DFT results

FeCo3 (R-3m)
functional: r²SCAN
formation energy from the elements: -0.01 eV per atom

Ti2PtNiAl2 (P-6m2)
functional: GGA-PBEsol
remark: without LO-TO splitting
top zone-centre optical mode: 363 cm⁻¹

V4Au (I4/m, no. 87)
functional: SOGGA11
average volume per atom: 14.7 Å³ per atom

Hf3Ga5 (Pmmm, no. 47)
functional: HSE
mean density of states in a window of roughly ±0.2 eV centred on E_F: 0.378 states/eV per atom
arithmetic mean of the Voigt and Reuss shear moduli: 69.41 GPa
polycrystalline Young's modulus (Hill): 172.5 GPa
VRH Poisson's ratio: 0.243
longitudinal sound velocity v_l (polycrystalline): 4.444 km/s
aggregate shear-wave velocity V_S: 2.590 km/s

Bi4Sb2Se3 (P-3m1), on the lattice of Bi4As2Se3
functional: HSE06+D3
computed bandgap energy: 0.78 eV

SrBeSbH (P3m1, no. 156), under uniaxial strain of -3% in the [0001] direction
functional: PET-MAD-S 1.6 (machine-learned potential)
lowest Γ-point phonon frequency excluding acoustic modes (imaginary reported as negative): 127.7 cm⁻¹

GaN (gallium mononitride) (R3m, no. 160), pressurized to 2.5 GPa
functional: r²SCAN
ε_s: 9.7
experiment: GaN (hexagonal, P63mc) at ambient pressure: static permittivity 9 (298 K)

NbTa2C2 (R-3m, no. 166), at the lattice parameters of NbV2C2
functional: DFT-LDA
mean density of states in a window of roughly ±0.2 eV centred on E_F: 0.295 states/eV per atom

CdHgZnSe3 (Cm, no. 8)
functional: GGA-PBEsol
arithmetic mean of the Voigt and Reuss shear moduli: 17.57 GPa
polycrystalline Young's modulus (Hill): 47.59 GPa
maximum phonon frequency at Γ (simulation cell): 215.7 cm⁻¹
mixing energy relative to Hg2ZnSe3 and Cd2ZnSe3 in the P3m1 structure: 1.867 meV/atom
VRH Poisson's ratio: 0.354
longitudinal sound velocity v_l (polycrystalline): 3.472 km/s

PbSi3CGe3 (Pmm2)
functional: DFT-LDA
average volume per atom: 19.8 Å³ per atom

H6O2ICl (R3m, no. 160)
functional: HSE06+D3
computed bandgap energy: 5.65 eV

ordered Cs0.5Rb0.5Br (P-3m1, no. 164), (2,2) superlattice
functional: r²SCAN
computed bandgap energy: 4.54 eV

LiFeHf2O6 (R3, no. 146), at the lattice parameters of LiFeTi2O6
functional: MACE-MPA-0 (machine-learned potential)
remark: without LO-TO splitting
top zone-centre optical mode: 661 cm⁻¹

ordered MgTe0.5Se0.5 (P4/mmm, no. 123), (3,3) superlattice
functional: PET-OMAD-S+D3(BJ) (machine-learned potential)
formation energy from the elements: -1.04 eV per atom

InF (indium(I) fluoride) (P4/nmm, no. 129)
functional: r2SCAN+rVV10
unit-cell parameter a: 3.504 Å
unit-cell edge length c: 6.117 Å
density: 5.917 g/cc
average distance from each atom to its closest neighbor: 2.272 Å
avg. distance from In to its 5 NNs: 2.570 Å

ZrTa3Si4Te4 (I4mm, no. 107), (001) plane strained biaxially by +2.4%
functional: r2SCAN+D3(BJ)
unit-cell parameter a: 5.140 Å
unit-cell edge length c: 19.82 Å
density: 7.970 g/cc
average distance from each atom to its closest neighbor: 2.710 Å
shortest Zr nearest-neighbour distance: 2.761 Å
maximum distance from Zr to its first-shell neighbors: 2.893 Å

LaZrCo2Si2 (P-3m1, no. 164), (0001) plane strained biaxially by -3%
functional: SevenNet-l3i5 (machine-learned potential)
remark: without LO-TO splitting
top zone-centre optical mode: 316 cm⁻¹

In4Ga3N7 (R3m, no. 160)
functional: PET-OMAD-S (machine-learned potential)
second-order elastic constant C44: 53.02 GPa
VRH Poisson's ratio: 0.309
Vickers hardness (empirical model): 9.635 GPa
longitudinal sound velocity v_l (polycrystalline): 5.905 km/s
aggregate shear-wave velocity V_S: 3.104 km/s
θ_D from the mean sound velocity: 431.6 K

BaPdO3 (C2/m, no. 12)
functional: r2SCAN+D3(BJ)-ATM
computed smallest direct gap: 2.055 eV

RuPt3 (I4/mmm, no. 139)
functional: r2SCAN+D3(BJ)-ATM
average volume per atom: 14.7 Å³ per atom

Ba2AgCu (R3m, no. 160), (11-20) plane strained biaxially by -1%
functional: r²SCAN
remark: without LO-TO splitting
top zone-centre optical mode: 140 cm⁻¹

Ti5Cu (Cmmm, no. 65)
functional: MACE-MPA-0 (machine-learned potential)
remark: doubtful: it relaxed to a cell whose proportions differ from the given one's by over 8%
lowest Γ-point phonon frequency excluding acoustic modes (imaginary reported as negative): 41.22 cm⁻¹

Ca2Cu3Si (R-3m, no. 166), at the lattice parameters of Ca2Ir3Si
functional: DFT-LDA
computed bandgap energy: 0.00 eV

NaAlH4 (sodium aluminium hydride) (Cmcm, no. 63)
functional: GAM
average volume per atom: 14.2 Å³ per atom
experiment: NaAlH4 (I41/a): volume 11.92 Å³/atom (diffraction)